monoclinic thallium indium plutonium chloride (Tl$_2$InPuCl$_8$) (No. 10) was studied in r2SCAN+rVV10, where its volume equals 30.8 Å³ per atom. orthorhombic intermetallic Mg$_2$ZrIn$_3$ (No. 65) was studied in DFT (r2SCAN), where its volume equals 21.7 Å³ per atom. hexagonal intermetallic Ca$_5$Al$_5$Sn (No. 187) was studied in DFT (r2SCAN), where its volume equals 25.3 Å³ per atom. Within DFT (r2SCAN), monoclinic intermetallic Sr$_2$Ir$_2$In (No. 15) is found to have a volume of 24.9 Å³ per atom. Within r2SCAN+rVV10, NaCd2AlSe4 (I-42m) is found to have a volume of 27.2 Å³ per atom. Within DFT (r2SCAN), triclinic K$_2$MgWO$_2$(PO$_4$)$_2$ (No. 1) is found to have a volume of 14.1 Å³ per atom. Measurements on it find a volume of 14.05 Å³/atom (293 K, diffraction). Within DFT (r2SCAN), orthorhombic intermetallic Tm$_2$Ni$_2$Al (No. 71) is found to have a volume of 17.8 Å³ per atom. tetragonal ordered Zr$_{0.5}$Ti$_{0.5}$CuSn$_2$ (No. 99) was studied in DFT (r2SCAN), where its volume equals 19.4 Å³ per atom. triclinic magnesium iron fluoride (MgFeF$_4$) (No. 2) was studied in r2SCAN+U, where its volume equals 11.6 Å³ per atom. triclinic SmHP$_4$O$_{12}$ (No. 2) was studied in DFT (r2SCAN), where its volume equals 12.9 Å³ per atom. As measured, it has a volume of 12.72 Å³/atom (diffraction). Within DFT (r2SCAN), CdO (P63mc) is found to have a volume of 16.3 Å³ per atom. Experiment gives CdO (Fm-3m) a volume of 12.94 Å³/atom (diffraction). Within r2SCAN+U, tetragonal LiMnO2 (I41/amd) is found to have a volume of 9.2 Å³ per atom. Experiment gives it a volume of 9.22 Å³/atom (diffraction). Within DFT (r2SCAN), tetragonal intermetallic Sc$_5$Rh$_4$Zn (No. 123) is found to have a volume of 16.9 Å³ per atom. rhombohedral ordered Mg$_{0.5}$Hg$_{0.5}$F$_3$ (No. 148) was studied in DFT (r2SCAN), where its volume equals 13.0 Å³ per atom. CuCoAlO4 (P4122) was studied in r2SCAN+U, where its volume equals 9.3 Å³ per atom. Within r2SCAN+rVV10, orthorhombic VOF$_3$ (No. 29) is found to have a volume of 13.9 Å³ per atom. Measurements on VOF3 (P21/c) find a volume of 13.02 Å³/atom (183 K, diffraction). Within DFT (r2SCAN), monoclinic intermetallic Zr$_4$Au$_2$In$_5$ (No. 10) is found to have a volume of 21.4 Å³ per atom. Within r2SCAN+U+rVV10, triclinic thallium gallium titanium chloride (Tl$_2$GaTiCl$_6$) (No. 2) is found to have a volume of 27.1 Å³ per atom. Within DFT (r2SCAN), hexagonal intermetallic Au$_2$ZnGa$_2$ (No. 194) is found to have a volume of 18.6 Å³ per atom. rhombohedral lead tin sulfide (PbSn$_4$S$_8$) (No. 166) was studied in r2SCAN+rVV10, where its volume equals 26.6 Å³ per atom. orthorhombic intermetallic HfTa$_3$Co$_2$ (No. 42) was studied in DFT (r2SCAN), where its volume equals 15.8 Å³ per atom. tetragonal Y$_4$AsS$_3$ (No. 139) was studied in DFT (r2SCAN), where its volume equals 22.0 Å³ per atom. Fe19Ge12 (C2) was studied in DFT (r2SCAN), where its volume equals 13.3 Å³ per atom. Within DFT (r2SCAN), NaGd(SO4)2 (P21/m) is found to have a volume of 12.9 Å³ per atom.